Calculated properties

We ran PBE+D3(BJ) on substitutional tin on the bismuth site (SnBi) in BiSbS2I2 (space group Pmc2_1) (1 out of 4) (remark: doubtful: the moment doesn't fit the electron count, so bands are partly filled on this k-mesh) and found that its total spin moment per cell is 0.665 Bohr magnetons and its maximum spin magnetic moment on a single atom is 0.139 Bohr magnetons.

We ran LDA (VWN) on the (0001) surface of hexagonal close-packed Ru (17.0 Å slab) and found that its N(E) within ~0.2 eV of E_F is 0.970 states/eV per atom.

We ran optB88-vdW on Zn substituting for Ga (site 1 of 2) in InGaSe2 (space group P3m1) (1 in 8) (remark: doubtful: it includes the strain energy of another functional's geometry) and found that its substitutional energy is 0.55 eV.

We ran PBEsol on Li8TiO6 (space group P63cm) and found that its unit-cell edge length a is 5.524 angstrom and its unit-cell edge length c is 10.75 angstrom.

We ran PBEsol on LaRu2Si2 (space group I4/mmm) and found that its atomic volume is 17.4 Å³ per atom.

We ran r2SCAN on the (11-20) surface of InGaN2 (space group R-3m) (7.8 Å slab) and found that its work function Φ is 4.57 eV.

When the (110) surface of TiCrH (space group Amm2) (5.0 Å slab) is calculated with PBEsol (remark: doubtful), the E_surf is 2.14 J/m2.

When K2AgBi (space group Cmcm) is calculated with PBE, the Hill shear modulus is 7.92 GPa, the Young's modulus (Voigt–Reuss–Hill average) is 20.32 GPa and the Poisson's ratio (Voigt–Reuss–Hill average) is 0.282.

We ran r2SCAN on a neutral Hf vacancy (site 1 of 2) in Hf3Zr2N5 (space group R-3m) (40-atom cell) and found that its N(E) within ~0.4 eV of E_F is 0.273 states/eV per atom.

When a freestanding sheet of BN (space group Fmm2) (2 layers thick) is calculated with rSCAN, the VBM depth below vacuum is 6.03 eV.

We ran vdW-DF2 on a neutral vacant hafnium site (VHf) (site 2 of 2) in Hf2ZrTiS8 (space group P2/m) (24-atom supercell) (remark: doubtful: the moment doesn't fit the electron count, so bands are partly filled on this k-mesh) and found that its total spin moment per cell is 2.516 Bohr magnetons and its maximum spin magnetic moment on a single atom is 0.389 Bohr magnetons.

We ran PBE+rVV10L on a sheet of In5GaSe6 (remark: doubtful: it includes the strain energy of another functional's geometry) and found that its formation energy per atom is -0.44 eV atom⁻¹.

We ran PET-OMat-S (machine-learned potential) on K2ClBr (space group P4/mmm) and found that its atomic volume is 35.3 Å³ per atom.

When Si2CGe (space group R3m) is calculated with vdW-DF-cx, the N(E) within ~0.2 eV of E_F is 0.239 states/eV per atom and the mean Fermi speed is 8.233 10⁵ m/s.

We ran LDA on the (100) surface of TiNiAl2 (space group I4/mmm) (4.3 Å slab) and found that its work function Φ is 4.43 eV.

We ran PBE on substitutional phosphorus on the tellurium site (PTe) (5-fold site) in a sheet of LaTe3 (1 out of 24) (remark: doubtful) and found that its work function Φ is 5.05 eV.

When diamond-cubic Ge (space group Fd-3m) is calculated with AM05, the atomic volume is 23.2 Å³ per atom. In experiments on it, the volume is 22.64 Å³/atom (298 K, diffraction).

When a freestanding sheet of AlGaTe2 is calculated with PBE0@PBE, the electron affinity χ is 3.03 eV.

When HfZr4Se10 (space group R-3m) is calculated with GFN1-xTB (tight binding), the N(E) within ~0.4 eV of E_F is 1.052 states/eV per atom.

When a neutral vacant oxygen site (VO) (site 2 of 4) in Li4SiO4 (space group P-1) (54-atom supercell, elemental reference states) is calculated with MACE-MPA-0 (machine-learned potential), the defect formation enthalpy ΔH_f is 6.15 eV.

When In substituting for Si in Ta6GeSi (space group Pm-3) (1 in 4) is calculated with r2SCAN, the N(E) within ~0.4 eV of E_F is 0.837 states/eV per atom.

When Fe3Ni2 (space group Immm) is calculated with vdW-DF-cx, the magnetization M is 1.80 μB per atom. Experimentally, Fe0.6Ni0.4 (alloy, Fm-3m) has a saturation moment per atom of 1.8 μB (experimental value quoted from Swartzendruber et al.).

When Zr2GeSi3N8 (space group Pm) is calculated with PET-MAD-S 1.6 (machine-learned potential), the maximum zone-centre phonon frequency ω_max of the modelled cell is 1036 cm^-1.

When the (10-11) surface of PtTe (space group R-3m) (10.1 Å slab) is calculated with PBE (remark: doubtful), the N(E) within ~0.2 eV of E_F is 0.532 states/eV per atom.